Ti7TaSiC3 (No. 8)
functional: PET-OMAD-S (machine-learned potential)
enthalpy of formation: -0.46 eV per atom

ordered Hf0.5Zr0.5SnSe4, 2D sheet, uniaxial strain εxx = -1.2%, x ∥ shortest lattice vector
functional: optB88-vdW
computed bandgap energy: 0.00 eV

Ge2SnTiO6 (No. 160)
functional: DFT (PBE)
enthalpy of formation: -1.77 eV per atom

ordered LaGa0.5Al0.5O3 (No. 148)
functional: hybrid DFT (HSE06)
computed lowest direct band-gap energy E_dir: 6.003 eV

ordered ScGa0.5Al0.5O3 (No. 187), -1% (0001) biaxial strain
functional: hybrid DFT (HSE06)
computed bandgap energy: 5.28 eV

NbO2 (No. 164)
functional: PBE+D3(BJ)
calculated density: 5.495 g/cc
avg. NN distance rNN: 2.073 Å
lattice parameter a: 3.047 Å
cell length c: 4.693 Å
avg. NN distance at the O site (3 neighbors): 2.073 Å
measured: NbO2 (I41/a): density 5.9 g/cm³ (X-ray)

YN (Fm-3m), on the lattice of InN
functional: DFT (PBEsol)
computed bandgap energy: 0.00 eV
measured: unstrained YN (Fm-3m): band gap 1.5 eV

B2 PtAl
functional: MACE-MPA-0 (machine-learned potential)
atomic volume: 14.6 Å³/atom

I-AuBr (No. 141)
functional: PBEsol0
computed lowest direct band-gap energy E_dir: 2.535 eV

hexagonal close-packed Ti
functional: DFT (PBE)
calculated density: 4.596 g/cc
avg. NN distance rNN: 2.873 Å
lattice parameter a: 2.933 Å
cell length c: 4.643 Å
avg. NN distance at the Ti site (12 neighbors): 2.903 Å
measured: density 4.507 g/cm³ (α, hcp), a = 2.95, c = 4.686 Å

InGe2TaTe8 (No. 8), under uniaxial strain of +0.75% in the [010] direction
functional: PBE+D3(BJ)
atomic volume: 28.3 Å³/atom

HgTe (No. 194)
functional: r²SCAN+D4
remark: doubtful
average DOS within approximately ±0.2 eV of the Fermi level: 0.176 states/eV per atom

ordered Cd0.5Zn0.5Sn0.5Ge0.5O3 (No. 146)
functional: DFT (PBEsol)
atomic volume: 11.4 Å³/atom

Ba2SrSn3O9 (No. 65)
functional: rigid-ion Morse (force field)
atomic volume: 13.8 Å³/atom

Mg4Se3S (Pm-3m), +1.2% shear strain between [001] and [110]
functional: DFT (PBE)
computed bandgap energy: 1.82 eV

InSn2 (No. 3)
functional: DFT (PBEsol)
enthalpy of formation: 0.00 eV per atom

Au3Se2 (No. 99)
functional: SCAN
computed bandgap energy: 0.00 eV

zinc-blende CdS (F-43m), +1.5% biaxial strain in the (111) plane
functional: PET-MAD-S 1.6+D3(BJ) (machine-learned potential)
atomic volume: 25.3 Å³/atom
measured: unstrained CdS (F-43m): volume 24.81 Å³/atom (diffraction)

TiNbGa2 (Pmmm), -0.75% biaxial strain in the (001) plane
functional: DFT (PBE)
atomic volume: 16.1 Å³/atom

Pd3Au2InSn2 (No. 25)
functional: SevenNet-0 (machine-learned potential)
atomic volume: 19.2 Å³/atom

ordered Hf0.25Zr0.25Ti0.5O2 (No. 115)
functional: LAK
remark: doubtful: it includes the strain energy of another functional's geometry
enthalpy of formation: -3.62 eV per atom

SrLaMn3O7 (No. 4)
functional: PBE+U
magnetization M: 0.33 μB per atom

ordered GaP0.5Sb0.25As0.25 (No. 8), +2.4% (001) biaxial strain
functional: DFT (PBEsol)
strain energy: 9.965 meV per atom
mean biaxial stress (tension positive): 2.944 GPa

MgZn3O4 (Pmm2), +0.75% biaxial strain in the (001) plane
functional: BLYP+D3
computed bandgap energy: 1.45 eV
measured: MgZn3O4 (alloy, P63mc): band gap 3.83 eV (film, optical absorption)

L12 LuGa3, under uniaxial strain of +3% in the [111] direction
functional: DFT (PBE)
atomic volume: 19.0 Å³/atom
measured: unstrained LuGa3 (Pm-3m): volume 18.11 Å³/atom (diffraction)

RbH8InN4 (No. 85)
functional: SevenNet-l3i5+D3(BJ) (machine-learned potential)
atomic volume: 11.1 Å³/atom

ScBN2 (R-3m)
functional: DFT-LDA
lowest Γ-point phonon frequency excluding acoustic modes (imaginary reported as negative): -518.9 cm⁻¹

VTa2NbC4 (No. 25)
functional: DFT (r2SCAN)
atomic volume: 10.7 Å³/atom

Zr2AgCuSi4 (No. 115)
functional: rSCAN
average DOS within approximately ±0.2 eV of the Fermi level: 0.379 states/eV per atom

TaWS3Se (No. 156)
functional: DFT-LDA
average DOS within approximately ±0.2 eV of the Fermi level: 0.410 states/eV per atom

InAlZnO4 (No. 160), (0001) biaxial strain, ε∥ = +2%, ε⊥ = 0
functional: DFT-LDA
computed bandgap energy: 1.56 eV

TaSnSe4 (No. 164)
functional: PBE+D3(BJ)
atomic volume: 23.3 Å³/atom